DFT results

compound, symmetry, case, functional, remark, result, experimental value
BrCsF2, P63/mmc, -, SOGGA11-X, -, calculated smallest valence-to-conduction band gap at the same k-point 7.092 eV, -
Mg3Se2Te2Zn, R3m, -, HSE06, -, calculated smallest valence-to-conduction band gap at the same k-point 2.253 eV, -
ScKS2O8, C2/m, -, PBEsol, -, calculated smallest valence-to-conduction band gap at the same k-point 4.453 eV, -
zinc-blende magnesium telluride, -, "ε_[111] = -1.5%, uniaxial", revPBE0, -, calculated smallest valence-to-conduction band gap at the same k-point 3.983 eV; median optical excitation energy 6.526 eV, unstrained MgTe (F-43m): band gap = 3.6 eV
HgPb3S6Sn2, C2/m, -, PBEsol, doubtful: the gap is so narrow that the bands may be crossed or inverted, calculated smallest valence-to-conduction band gap at the same k-point 0.038 eV, -
HfO3, Cmcm, -, HSE06+D3(BJ), -, calculated smallest valence-to-conduction band gap at the same k-point 5.535 eV, -
Cl (chlorine), Cmce, -, HSE06+D3, -, calculated smallest valence-to-conduction band gap at the same k-point 4.414 eV, -
NiO6SeSr, P312, -, DD-RSH-CAM, -, calculated smallest valence-to-conduction band gap at the same k-point 4.312 eV, -
Pt3S5Se5Zr2, P3m1, -, v2-sregTM, -, calculated smallest valence-to-conduction band gap at the same k-point 0.830 eV, -
Ag2CdSe3SiTe, Cm, at 1 GPa, r²SCAN0, -, calculated smallest valence-to-conduction band gap at the same k-point 2.167 eV, -
LuOSi, R-3m, -, HSE06, -, calculated smallest valence-to-conduction band gap at the same k-point 1.657 eV; orientationally averaged effective hole mass (harmonic average) 0.617 mₑ, -
Rb2K2AgAuP2, Pm, -1.5% biaxial strain in the (010) plane, HSE06, -, calculated smallest valence-to-conduction band gap at the same k-point 1.693 eV; E_strain 1.991 meV/atom; mean in-plane stress (negative in compression) -0.698 GPa, -